DFT results

* Ba2LaTaO6 (P4/mmm): DFT (PBE) volume per atom 17.0 Å³/atom
* TiGeC2 (P3m1): SevenNet-l3i5 (machine-learned potential) volume per atom 12.8 Å³/atom
* Au2PdInSn4 (P2/m): DFT (PBEsol) volume per atom 23.2 Å³/atom
* LaNiGa2 (Cmmm): LAK volume per atom 20.7 Å³/atom
* α-sodium cobalt oxide, under 10 GPa pressure: revPBE volume per atom 9.3 Å³/atom
* Ba2ZrTiO6 (Pmm2), at 3 GPa: r²SCAN+D3(BJ)-ATM volume per atom 13.6 Å³/atom
* CaTe (P63/mmc): r2SCAN meta-GGA volume per atom 40.0 Å³/atom; vs measured: CaTe (Fm-3m): volume = 31.93 Å³/atom (diffraction)
* Hg3Bi2 (Pn-3m): PET-OMAD-S (machine-learned potential) volume per atom 33.0 Å³/atom
* TiW (Cmmm), +2% biaxial strain parallel to (001): DFT (PBE) volume per atom 16.3 Å³/atom
* β-germanium telluride: rev-vdW-DF2 volume per atom 28.0 Å³/atom; vs measured: volume = 27.27 Å³/atom (diffraction)
* ε-FeSi (P213), +1% biaxial strain in the (111) plane: SevenNet-l3i5 (machine-learned potential) volume per atom 11.1 Å³/atom
* KTaO3 (Pnma): DFT (PBEsol) volume per atom 15.1 Å³/atom; vs measured: KTaO3 (Pm-3m): volume = 12.69 Å³/atom (298 K, diffraction)
* In2AsSb (R3m), -1% uniaxial strain along [1-100]: MACE-MPA-0 (machine-learned potential) volume per atom 32.8 Å³/atom
* BaK3 (Fm-3m): PBE+D4 volume per atom 70.6 Å³/atom
* lanthanum aluminate (P3m1): DFT (PBE) volume per atom 13.8 Å³/atom; vs measured: LaAlO3 (Pm-3m): volume = 11.11 Å³/atom (diffraction)
* SiPd (I-4m2): DFT-LDA volume per atom 14.9 Å³/atom; vs measured: SiPd (Pnma): volume = 14.65 Å³/atom (diffraction)
* Li3Ag3PAs (P3m1), -0.5% axial strain in the [0001] direction: PET-OMAD-S (machine-learned potential) volume per atom 16.3 Å³/atom
* Cu2NiTi3S8 (R-3m), -0.8% biaxial strain parallel to (0001): DFT (PBE) volume per atom 17.5 Å³/atom
* zinc-blende gallium bismuthide, -0.5% axial strain in the [110] direction: PBEsol+SOC volume per atom 32.1 Å³/atom
* Mg2Cu (P6222), -1% axial strain in the [1-100] direction: DFT (PBEsol) volume per atom 17.6 Å³/atom; vs measured: unstrained Mg2Cu (Fddd): volume = 18.22 Å³/atom (diffraction)
* Ga6As3PSb2 (P1), +3% biaxial strain parallel to (001): PET-OMat-S (machine-learned potential) volume per atom 26.4 Å³/atom
* LiNaClBr (R3m): PET-OMat-S (machine-learned potential) volume per atom 22.0 Å³/atom
* L12 PtFe3 (Pm-3m): EAM (force field) volume per atom 11.9 Å³/atom; vs measured: volume = 14.49 Å³/atom (diffraction)
* WCrO6 (P21): r2SCAN meta-GGA volume per atom 13.0 Å³/atom
* Ge2Sb2S5 (P-3m1): rev-vdW-DF2 volume per atom 22.3 Å³/atom
* In6PAs2Sb3 (Cm), +1% biaxial strain parallel to (100): r2SCAN meta-GGA volume per atom 26.6 Å³/atom
* CdZnO2 (R3m), at 6 GPa: DFT (PBEsol) volume per atom 13.3 Å³/atom
* KTiPBr2 (P-6m2): DFT (PBE) volume per atom 29.0 Å³/atom
* HfSnS2Te2 (P3m1), -1% biaxial strain parallel to (0001): PBE+D3(BJ) volume per atom 26.0 Å³/atom
* B2 ScPt (Pm-3m): RPBE volume per atom 18.4 Å³/atom; vs measured: volume = 17.45 Å³/atom (diffraction)
* ordered In0.5Al0.5As0.25Sb0.75 (Pmm2), -1.6% biaxial strain parallel to (100): DFT (PBEsol) volume per atom 29.5 Å³/atom
* La3Ge2N3O4 (I-4m2): DFT (PBE) volume per atom 13.0 Å³/atom